DFT results

MnFeCo3Si (space group P3m1), pH: 0 / a Pourbaix diagram (r2SCAN, with tabulated energies of ions and oxides) / energy above the Pourbaix hull at pH = 0 and E = 0.34 V: 2.23 eV per atom / mole fraction of constituent elements other than O and H leached or evolved as gas at 0.34 V, pH 0: 100 % / Pilling–Bedworth ratio for the O-containing solids formed at pH 0 and 0.34 V: 0.0
TaW8 (space group I4/mmm), pH: 0 / a Pourbaix diagram (r2SCAN, with tabulated energies of ions and oxides) / energy above the Pourbaix hull at pH = 0 and E = 0.34 V: 2.86 eV per atom / mole fraction of constituent elements other than O and H leached or evolved as gas at 0.34 V, pH 0: 0.00 % / Pilling–Bedworth ratio for the O-containing solids formed at pH 0 and 0.34 V: 3.3